We ran HSE06 on copper(II) tantalate (space group Imm2) and found that its lattice parameter a is 5.632 angstrom, its unit cell dimension b is 7.434 angstrom, its lattice parameter c is 5.193 angstrom, its volumetric mass density is 7.964 g/cm^3, its ⟨d<sub>NN</sub>⟩ is 1.947 angstrom and its separation of the closest pair of atoms is 1.916 angstrom.
When AlB3P2As2 (space group P3m1) is calculated with r2SCAN, the lattice parameter a is 3.403 angstrom and the lattice parameter c is 11.66 angstrom.
We ran r2SCAN on I substituting for Se in MgHgZn2Se4 (space group I-42m) (1 in 16) and found that its lattice parameter a is 5.857 angstrom, its lattice parameter c is 12.04 angstrom, its mean distance between the dopant and its 4 nearest neighbours is 3.011 angstrom and its per-atom volume change ΔV/V<sub>0</sub> is 2.543 %.
When Al substituting for Cr in AlB2-type CrB2 (space group P6/mmm) (25% Al) is calculated with r2SCAN, the lattice parameter a is 2.968 angstrom, the lattice parameter c is 3.118 angstrom, the mean distance between the dopant and its 12 nearest neighbours is 2.317 angstrom and the per-atom volume change ΔV/V<sub>0</sub> is 1.133 %.
When Fr<sub>2</sub>Na<sub>3</sub>I<sub>5</sub> (space group C2/m) is calculated with PBEsol, the lattice parameter a is 17.25 angstrom, the unit cell dimension b is 4.950 angstrom, the lattice parameter c is 12.27 angstrom, the volumetric mass density is 4.443 g/cm^3, the ⟨d<sub>NN</sub>⟩ is 3.277 angstrom and the β (conventional cell) is 124.9 degrees.
When Cd on the Mg site (site 2 of 2) in beta-magnesium molybdate (1 out of 8) is calculated with HSE06, the lattice parameter a is 10.43 angstrom, the unit cell dimension b is 9.335 angstrom, the lattice parameter c is 7.070 angstrom, the mean distance between the dopant and its 6 nearest neighbours is 2.252 angstrom and the per-atom volume change ΔV/V<sub>0</sub> is 2.244 %.
We ran r2SCAN on Se substituting for P in CdSnPAs (space group P1) (1 in 10) and found that its lattice parameter a is 6.050 angstrom, its unit cell dimension b is 6.064 angstrom, its lattice parameter c is 7.313 angstrom, its mean distance between the dopant and its 4 nearest neighbours is 2.736 angstrom and its per-atom volume change ΔV/V<sub>0</sub> is 1.483 %.
We ran r2SCAN on Hf on the Nb site in NbRhNi<sub>4</sub> (space group F-43m) (1 out of 4) and found that its lattice parameter a is 6.615 angstrom, its mean distance between the dopant and its 16 nearest neighbours is 2.792 angstrom and its per-atom volume change ΔV/V<sub>0</sub> is 0.772 %.
We ran r2SCAN on cadmium diarsenide (space group I4<sub>1</sub>22) and found that its lattice parameter a is 8.051 angstrom and its lattice parameter c is 4.707 angstrom. As measured, it has a = 7.954, c = 4.678 Å.
We ran PBEsol on a thin film exposing the (311) face of purple gold (~13 Å thick) and found that its lattice parameter a is 4.245 angstrom, its unit cell dimension b is 14.08 angstrom, its ⟨d<sub>NN</sub>⟩ is 2.567 angstrom and its out-of-plane distance between the outermost atoms is 11.54 angstrom.
When Cu<sub>2</sub>HgGeS<sub>3</sub>Te (space group Cm) is calculated with HSE06, the lattice parameter a is 8.093 angstrom, the unit cell dimension b is 8.007 angstrom, the lattice parameter c is 6.736 angstrom, the volumetric mass density is 5.842 g/cm^3, the ⟨d<sub>NN</sub>⟩ is 2.350 angstrom and the β (conventional cell) is 125.6 degrees.
We ran r2SCAN on SnSi<sub>6</sub>CGe<sub>6</sub> (space group P1) and found that its lattice parameter a is 3.849 angstrom, its unit cell dimension b is 8.574 angstrom and its lattice parameter c is 9.472 angstrom.
We ran HSE06 on CsHf<sub>2</sub>Br<sub>9</sub> (space group P2/c) and found that its lattice parameter a is 10.60 angstrom, its unit cell dimension b is 7.285 angstrom and its lattice parameter c is 13.53 angstrom.
When Sr3CaO4 (space group Pm-3m) is calculated with HSE06, the lattice parameter a is 5.077 angstrom.
We ran r2SCAN on Pd<sub>6</sub>Au<sub>5</sub>In (space group Immm) and found that its lattice parameter a is 4.261 angstrom, its unit cell dimension b is 7.247 angstrom and its lattice parameter c is 12.72 angstrom.
When Sn<sub>4</sub>OF<sub>6</sub> (space group P2<sub>1</sub>2<sub>1</sub>2<sub>1</sub>) is calculated with HSE06, the lattice parameter a is 5.084 angstrom, the unit cell dimension b is 11.04 angstrom, the lattice parameter c is 16.56 angstrom, the volumetric mass density is 4.321 g/cm^3, the ⟨d<sub>NN</sub>⟩ is 2.084 angstrom and the separation of the closest pair of atoms is 2.070 angstrom. Experimentally, it has a = 4.94 Å (single crystal, single-crystal X-ray diffraction, on the paper's own axes).
When H substituting for O (next to 1 Hf and 2 Zr) in HfZr2TiO8 (space group C2/m) (1 in 24) is calculated with r2SCAN, the lattice parameter a is 9.572 angstrom, the unit cell dimension b is 6.392 angstrom, the lattice parameter c is 4.801 angstrom, the mean distance between the dopant and its 3 nearest neighbours is 2.150 angstrom and the per-atom volume change ΔV/V<sub>0</sub> is 0.684 %.
When Mg on the Al site in Zr<sub>3</sub>AlC<sub>2</sub> MAX phase (1 out of 6) is calculated with r2SCAN, the lattice parameter a is 3.338 angstrom, the lattice parameter c is 20.10 angstrom, the mean distance between the dopant and its 12 nearest neighbours is 3.245 angstrom and the per-atom volume change ΔV/V<sub>0</sub> is 1.021 %.
We ran r2SCAN on P on the Ge site in cubic indium germanate (1 out of 8) and found that its lattice parameter a is 9.726 angstrom, its mean distance between the dopant and its 6 nearest neighbours is 1.734 angstrom and its per-atom volume change ΔV/V<sub>0</sub> is -0.363 %.
We ran r2SCAN on BeZn<sub>4</sub>Te<sub>5</sub> (space group R3m) and found that its lattice parameter a is 4.263 angstrom and its lattice parameter c is 52.24 angstrom.
We ran r2SCAN on Nb on the Ta site (site 2 of 2) in TaWC (space group P-3m1) (x_Nb = 25%) and found that its lattice parameter a is 3.086 angstrom, its lattice parameter c is 19.15 angstrom, its mean distance between the dopant and its 3 nearest neighbours is 2.187 angstrom and its per-atom volume change ΔV/V<sub>0</sub> is 0.277 %.
We ran PBEsol on As substituting for Al in NiAl2O4 (space group I41/amd) (1 in 8) and found that its lattice parameter a is 5.765 angstrom, its lattice parameter c is 8.139 angstrom, its mean distance between the dopant and its 6 nearest neighbours is 2.071 angstrom and its per-atom volume change ΔV/V<sub>0</sub> is 2.950 %.
When I on the Te site (site 1 of 2) in Y<sub>4</sub>SnPTe<sub>2</sub> (space group P2/m) (1 out of 8) is calculated with r2SCAN, the lattice parameter a is 7.428 angstrom, the unit cell dimension b is 4.261 angstrom, the lattice parameter c is 7.544 angstrom, the mean distance between the dopant and its 6 nearest neighbours is 3.324 angstrom and the per-atom volume change ΔV/V<sub>0</sub> is 0.423 %.
We ran r2SCAN on CaCuAs (space group P6<sub>3</sub>/mmc) and found that its lattice parameter a is 4.157 angstrom and its lattice parameter c is 7.950 angstrom. In the lab, CaCuAs (P63/mmc) shows a = 4.188 Å (powder XRD).